{"compound": "cubic barium difluoride", "method": "GGA-PBE", "remark": "without LO-TO splitting", "top optical phonon [cm-1]": 231, "experiment": "highest zone-centre phonon = 240.9 cm⁻¹ (fluorite, single crystal, 300 K, Raman spectroscopy)"}
{"compound": "Zr2NbAl9", "space_group": "C2/m, No. 12", "method": "MACE-MPA-0 (machine-learned potential)", "remark": "without LO-TO splitting", "top optical phonon [cm-1]": 377}
{"compound": "FeCoNi", "space_group": "I4mm, No. 107", "method": "MACE-MPA-0 (machine-learned potential)", "remark": "without LO-TO splitting", "top optical phonon [cm-1]": 223}
{"compound": "NbNBr", "space_group": "Cmmm", "method": "PET-OMat-S (machine-learned potential)", "remark": "without LO-TO splitting", "top optical phonon [cm-1]": 772}
{"compound": "Ge5Sn", "space_group": "P-62m", "method": "MACE-MPA-0 (machine-learned potential)", "remark": "without LO-TO splitting", "top optical phonon [cm-1]": 256}
{"compound": "YSc4InN6", "space_group": "Cm, No. 8", "system": "+1.2% shear deformation between [010] and [001]", "method": "r²SCAN", "remark": "without LO-TO splitting", "top optical phonon [cm-1]": 654}
{"compound": "tetragonal strontium titanium trioxide", "system": "+1.5% biaxial strain parallel to (001), zero out-of-plane strain", "method": "rigid-ion Morse (force field)", "remark": "doubtful: this method may have relaxed the cell to another structure than the given one; without LO-TO splitting", "top optical phonon [cm-1]": 669, "experiment": "unstrained SrTiO3 (cubic perovskite, Pm-3m): highest zone-centre phonon = 546.1 cm⁻¹ (single crystal, 300 K, FTIR reflectivity)"}
{"compound": "Li2Sb2O3Te3", "space_group": "R3, No. 146", "method": "MACE-MPA-0 (machine-learned potential)", "remark": "without LO-TO splitting", "top optical phonon [cm-1]": 439}
{"compound": "Ru4GeSi3", "space_group": "R3", "method": "optB88-vdW", "remark": "without LO-TO splitting", "top optical phonon [cm-1]": 422}
{"compound": "AgBiAsI", "space_group": "R3m, No. 160", "system": "at the lattice parameters of AgBiPI", "method": "PBE+D3(BJ)", "remark": "without LO-TO splitting", "top optical phonon [cm-1]": 184}
{"compound": "RuAl2", "space_group": "P-3m1", "method": "SevenNet-0 (machine-learned potential)", "remark": "without LO-TO splitting", "top optical phonon [cm-1]": 418}
{"compound": "ordered In0.5Al0.5P0.5As0.5", "space_group": "P3m1, No. 156", "method": "GGA-PBE", "remark": "without LO-TO splitting", "top optical phonon [cm-1]": 362}
{"compound": "ordered Ga0.5Al0.5As0.5Sb0.5", "space_group": "P3m1, No. 156", "system": "uniaxial [1-100] strain of +1.2%", "method": "PET-MAD-S 1.6 (machine-learned potential)", "remark": "without LO-TO splitting", "top optical phonon [cm-1]": 354}
{"compound": "ordered Mg0.5Zn0.5O", "space_group": "Pmn2_1, No. 31", "system": "uniaxial [010] strain of -2%", "method": "revPBE+D3", "remark": "without LO-TO splitting", "top optical phonon [cm-1]": 541}
{"compound": "NiIn4", "space_group": "I4/mmm, No. 139", "method": "GGA-PBE", "remark": "without LO-TO splitting", "top optical phonon [cm-1]": 135}
{"compound": "C", "space_group": "Fd-3m", "method": "GGA-PBE", "remark": "without LO-TO splitting", "top optical phonon [cm-1]": 1291, "experiment": "highest zone-centre phonon = 1333 cm⁻¹ (diamond, single crystal, confocal micro-Raman)"}
{"compound": "ordered K0.5Li0.5HS", "space_group": "P-4m2, No. 115", "method": "GGA-PBEsol", "remark": "without LO-TO splitting", "top optical phonon [cm-1]": 2529}
{"compound": "Ti2NiSi6", "space_group": "Immm", "method": "MACE-MPA-0 (machine-learned potential)", "remark": "without LO-TO splitting", "top optical phonon [cm-1]": 332}
{"compound": "molybdenum(IV) telluride (MoTe2)", "system": "two-dimensional crystal", "method": "PET-MAD-S 1.6+D3(BJ) (machine-learned potential)", "remark": "without LO-TO splitting", "top optical phonon [cm-1]": 290}
{"compound": "MgInAlO4", "space_group": "R3m, No. 160", "method": "r²SCAN", "remark": "without LO-TO splitting", "top optical phonon [cm-1]": 724}
{"compound": "ilmenite-type LiNbO3", "space_group": "R-3", "method": "MACE-MPA-0 (machine-learned potential)", "remark": "without LO-TO splitting", "top optical phonon [cm-1]": 721, "experiment": "highest zone-centre phonon = 738 cm⁻¹ (powder, Raman scattering)"}
{"compound": "In2GeHfO7", "space_group": "Cm, No. 8", "method": "MACE-MPA-0+D3(BJ) (machine-learned potential)", "remark": "without LO-TO splitting", "top optical phonon [cm-1]": 882}
{"compound": "Mn3Co3Al2N2", "space_group": "Pmmm, No. 47", "method": "MACE-MPA-0 (machine-learned potential)", "remark": "without LO-TO splitting", "top optical phonon [cm-1]": 576}
{"compound": "ordered Ba0.5Sr0.5H2", "space_group": "P4/mmm, No. 123", "method": "LDA", "remark": "without LO-TO splitting", "top optical phonon [cm-1]": 980}